Computed values

compound, space group, system, functional, remark, result, experiment
Mo2ZnO7, "P21, no. 4", -, HISS+SOC, -, calculated widest DOS gap near the Fermi level EF 6.189 eV; calculated ε(lowest unoccupied) − ε(highest occupied) 6.189 eV, -
AuLaO3, "P21/m, no. 11", "neutral interstitial Cu, 30-atom cell", HSE06, -, calculated widest DOS gap near the Fermi level EF 1.733 eV; calculated ε(lowest unoccupied) − ε(highest occupied) 1.733 eV; net μ_spin per cell 1 μ_B; highest spin magnetic moment among all atomic sites 0.475 μ_B, -
Cd3Mg3S2Se4, "Cm, no. 8", -, HSE12, -, calculated widest DOS gap near the Fermi level EF 3.038 eV; calculated ε(lowest unoccupied) − ε(highest occupied) 3.038 eV, -
Al2InAs3, "P1, no. 1", -, HSE06, -, calculated widest DOS gap near the Fermi level EF 1.782 eV; calculated ε(lowest unoccupied) − ε(highest occupied) 1.782 eV, -
TlSe-type InGaTe2, I4/mcm, -, HSE12, -, calculated widest DOS gap near the Fermi level EF 0.362 eV; calculated ε(lowest unoccupied) − ε(highest occupied) 0.362 eV, -
Zn2Ba2O2SeTe, "P3m1, no. 156", -, HSE06, -, calculated widest DOS gap near the Fermi level EF 1.939 eV; calculated ε(lowest unoccupied) − ε(highest occupied) 1.939 eV, -
ordered In0.25Ga0.625Al0.125P, "P3m1, no. 156", -, DD-r²SCANH, -, calculated widest DOS gap near the Fermi level EF 1.714 eV; calculated ε(lowest unoccupied) − ε(highest occupied) 1.714 eV, -
Ga5P3Se3, "Pm, no. 6", -, HSE06, -, calculated widest DOS gap near the Fermi level EF 1.593 eV; calculated ε(lowest unoccupied) − ε(highest occupied) 1.593 eV, -
K2S2O5, "P21/m, no. 11", -, r2SCAN, -, calculated widest DOS gap near the Fermi level EF 3.785 eV; calculated ε(lowest unoccupied) − ε(highest occupied) 3.785 eV, -
Cu2O3 (copper(III) oxide), "Fdd2, no. 43", "Cd incorporated on the Cu sublattice, 1 in 12", HSE06, -, calculated widest DOS gap near the Fermi level EF 1.034 eV; calculated ε(lowest unoccupied) − ε(highest occupied) 0.000 eV, -
Al7P2As5, "I-4m2, no. 119", "neutral Al vacancy (site 1 of 4), 70-atom cell", PBEsol, "doubtful: the moment doesn't fit the electron count, so bands are partly filled on this k-mesh", calculated widest DOS gap near the Fermi level EF 0.967 eV; calculated ε(lowest unoccupied) − ε(highest occupied) 0.000 eV, -
Cs2SnZn2Te4, P-1, "neutral Zn vacancy, 27-atom cell", HSE06, -, calculated widest DOS gap near the Fermi level EF 1.347 eV; calculated ε(lowest unoccupied) − ε(highest occupied) 0.000 eV, -
PtSe, "P42/m, no. 84", "neutral Pt vacancy (site 2 of 3), 32-atom cell", TASK, -, calculated widest DOS gap near the Fermi level EF 0.425 eV; calculated ε(lowest unoccupied) − ε(highest occupied) 0.000 eV, -
BiAlSr2O6, "P21/c, no. 14", "Sn incorporated on the Al sublattice, 1 in 4", r²SCAN+D3(BJ)-ATM, -, calculated widest DOS gap near the Fermi level EF 2.413 eV; calculated ε(lowest unoccupied) − ε(highest occupied) 0.000 eV, -
Cu2CaO4, "I41/a, no. 88", "Sr incorporated on the Ca sublattice, 1 in 4", HSEsol, -, calculated widest DOS gap near the Fermi level EF 2.139 eV; calculated ε(lowest unoccupied) − ε(highest occupied) 2.139 eV, -
Tl3SCl, "C2/m, no. 12", -, ωB97X, -, calculated widest DOS gap near the Fermi level EF 4.524 eV; calculated ε(lowest unoccupied) − ε(highest occupied) 4.524 eV, -
AgP2BiS6, "P-1, no. 2", "Se incorporated on the S sublattice (site 2 of 6), 1 in 24", LDA, -, calculated widest DOS gap near the Fermi level EF 0.889 eV; calculated ε(lowest unoccupied) − ε(highest occupied) 0.889 eV, "undoped AgP2BiS6 (P-1): band gap = 1.7 eV (powder, 295 K, diffuse reflectance)"
Al2S3, I41md, "Br substituting for S (3-fold site), 1 in 24", rev-vdW-DF2, -, calculated widest DOS gap near the Fermi level EF 3.111 eV; calculated ε(lowest unoccupied) − ε(highest occupied) 0.000 eV, undoped Al2S3 (P61): band gap = 4.1 eV
chalcopyrite ZnSiAs2, I-42d, "Te substituting for As, 12.5% Te", OFR2, -, calculated widest DOS gap near the Fermi level EF 0.550 eV; calculated ε(lowest unoccupied) − ε(highest occupied) 0.000 eV, "undoped ZnSiAs2 (chalcopyrite, I-42d): band gap = 1.7 eV (300 K, direct)"
ZnCdMgO3, "P2/m, no. 10", "neutral Mg-on-Zn antisite (site 1 of 2), 24-atom cell", HSE06, -, calculated widest DOS gap near the Fermi level EF 2.223 eV; calculated ε(lowest unoccupied) − ε(highest occupied) 2.223 eV, -
SnZnPAs, "I212121, no. 24", "Pb incorporated on the Sn sublattice, 25% Pb", HSE06, -, calculated widest DOS gap near the Fermi level EF 0.717 eV; calculated ε(lowest unoccupied) − ε(highest occupied) 0.717 eV, -
ferroelectric LiTaO3, R3c, -, B1WC, -, calculated widest DOS gap near the Fermi level EF 5.224 eV; calculated ε(lowest unoccupied) − ε(highest occupied) 5.224 eV, band gap = 4.6 eV
CuHg2GaTe4, I-42m, -, HSE06, -, calculated widest DOS gap near the Fermi level EF 0.550 eV; calculated ε(lowest unoccupied) − ε(highest occupied) 0.550 eV, -
Al3GaIn2Sb6, "Pmm2, no. 25", -, DD-RSH-CAM, -, calculated widest DOS gap near the Fermi level EF 1.096 eV; calculated ε(lowest unoccupied) − ε(highest occupied) 1.096 eV, -